ScAlN₂ (P3m1), (112̄0) biaxial strain, ε = +1% | OFR2 | average volume per atom: 12.5 Å³/atom
NbWCuAl₃ (R3m) | LDA | average volume per atom: 13.9 Å³/atom
WAlO₄ (P2₁/c) | PBEsol | average volume per atom: 10.1 Å³/atom; vs experimental value: WAlO4 (C2/m): volume = 9.78 Å³/atom (diffraction)
SbTeCl (C2/m) | LDA | average volume per atom: 29.1 Å³/atom